Calculated properties

F₃₆WY₁₁ (P1); DFT-r2SCAN (remark: the magnetic order is undecided); maximum atomic magnetic moment μ_max: 1.50 Bohr magnetons; magnetization: 0.06 T; energy by which FM order is favored over the best competing order: -1 meV per magnetic atom
Ag₃In (Fm-3m), (110) surface; DFT-r2SCAN; surface energy per unit area: 0.83 J m-2
B₁₆SSe₁₅ (Cm); DD-RSH-CAM with spin-orbit coupling; theoretical band gap: 2.98 eV
HfNW₂ (P4/nmm), (001) surface; DFT-r2SCAN; vacuum work function: 3.06 eV
LaPd3Pt2 (P6/mmm); DFT-r2SCAN; E_form: -0.67 eV per atom
double perovskite Ba₂MgMoO₆, (110) surface; r2SCAN+U; surface energy per unit area: 1.10 J m-2
Ca₆GeO₈ (Fm-3m); a hybrid's calculation of manganese's light (HSE06 ΔSCF on r2SCAN+U's structure, scaled to measurement); Mn²⁺ emission energy: 1.989 eV
Hg8Te7Se (F-43m); r2SCAN+rVV10; net spin moment: 0.00 μ_B/atom
Ba2La(CO3)3F (P21/m); r2SCAN+U ΔSCF, scaled to measurement; estimated lowest 4f→5d absorption energy of Ce³⁺: 4.62 eV
Dy₂RuTh (Pnma), (010) surface; the study of adsorption in HSE06+D4 (starting from r2SCAN's structures); energy of adsorption of hydrogen from D4-corrected HSE06: -1.27 eV; energy of adsorption of nitrogen from D4-corrected HSE06: -2.83 eV; difference in adsorption energies ΔE_ads(H) − ΔE_ads(N) from D4-corrected HSE06: 1.56 eV
Ge₂HfO₆ (C2/c); DFT-r2SCAN; atomic volume: 14.0 Å^3/atom
CdAl4Sb4S (R3m); DD-r2SCANH with spin-orbit coupling; theoretical band gap: 1.29 eV
Ca₄HIN₂ (R-3m); r2SCAN+rVV10; net spin moment: 0.00 μ_B/atom
Lu₂MgTe₄ (P2/m); r2SCAN+rVV10; mass per unit volume: 6.87 g/cm3; signed distance to the hull of all other phases (positive above): 38 meV atom⁻¹; cohesive energy: 4.36 eV per atom
BeCdS₂ (Pna2₁), start: r²SCAN; G0W0 from r2SCAN; smallest direct energy gap from single-shot GW with r²SCAN orbitals and eigenvalues: 4.03 eV; energy difference between the lowest direct and fundamental quasiparticle gaps (G₀W₀, r²SCAN starting point): 0.00 eV
GdMoO4F (P21/c), neutral Mo vacancy, Mo-rich; DFT-r2SCAN; energy of formation: 11.94 eV
Ag₂KSe₄Ta (Ama2); DFT-HSE06; theoretical minimum direct energy gap: 2.44 eV
NiAs-type barium oxide (P6₃/mmc); DFT-r2SCAN; theoretical band gap: 2.89 eV [experiment: BaO (Fm-3m): band gap = 4.2 eV (single crystal)]
RhSr₄ (Cmce); DFT-r2SCAN; shear modulus G: 9 GPa; E: 24 GPa
Ba₂N₃V (Cmce); DFT-r2SCAN; mass per unit volume: 5.51 g/cm3; signed distance to the hull of all other phases (positive above): -181 meV atom⁻¹; cohesive energy: 5.15 eV per atom
Ga₄Mg₈Sr (I4/mmm); DFT-r2SCAN; E_form: -0.18 eV per atom
yttrium scandate (Ibca), nickel in an interstitial position; the study of a defect (r2SCAN, against HSE06's band edges); defect formation enthalpy at mid-gap E_F under the growth conditions most favourable to the defect: 2.30 eV; interstitial formation energy at mid-gap (elemental reference): 2.30 eV
Ba₃Cd₂Sn₃ (Cmcm), (010) surface; DFT-r2SCAN (remark: on (010), next to Ba and Sn); E_a(H₂* dissociation, r2SCAN): 0.53 eV; E_a(H₂(g) dissociative adsorption, r2SCAN): 0.453 eV; r2SCAN dissociative adsorption energy of H₂ (adjacent fragments): 0.22 eV; DFT-r2SCAN transition-state energy for bond cleavage in H₂: 0.45 eV
Ga₆O₁₄Sr₅ (P2₁/c), nitrogen in an interstitial position; r2SCAN, against HSE06's band edges; E_C − E_D: 2.67 eV; defect acceptor level above the valence band edge: 3.38 eV; trap depth of the deepest defect level, relative to the nearest band edge: 2.10 eV
N₃TaZr (Pnma); DFT-HSE06; theoretical minimum direct energy gap: 0.47 eV; theoretical band gap including spin-orbit coupling: 0.49 eV; mass per unit volume: 9.84 g/cm3; signed distance to the hull of all other phases (positive above): 57 meV atom⁻¹
double perovskite IrLa₂MgO₆; DFT-r2SCAN; energy cost of O₂ loss: 3.44 eV per molecule; mass of O₂ liberated in step 1 per unit mass of starting material: 5.4 %
Al₃AuGe₂Mg₃ (P-62m), elements: metals; DFT-r2SCAN; minimum swap energy ΔE_swap over pairs of unlike atoms: 0.79 eV
Ba2Cu2HfS5 (C2/m); DFT-HSE06; theoretical minimum direct energy gap: 1.28 eV; theoretical band gap including spin-orbit coupling: 1.01 eV
Ta2S3 (P21/m), (10-1) surface; DFT-r2SCAN; surface energy per unit area: 0.24 J m-2
GaNOZn (Pmc2₁); DFT-r2SCAN; shear modulus G: 66 GPa; E: 175 GPa
O₈Pb₆Si (F-43m); r2SCAN with spin-orbit coupling; VB-edge spin splitting Δ_v from r2SCAN: 9 meV; linear-in-k spin-splitting parameter of the valence band edge from r²SCAN: 0.13 eV Å; Rashba character of the spin texture around the valence band maximum in r²SCAN: 0.00 %; proportion of spin along one axis at the top of the valence band (r2SCAN meta-GGA): 50 %; overall single-axis fraction of the VBM spin texture (r2SCAN): 33 %
HgK₂Se₄Sn (I-42m); HSE06+D3; net spin moment: 0.00 μ_B/atom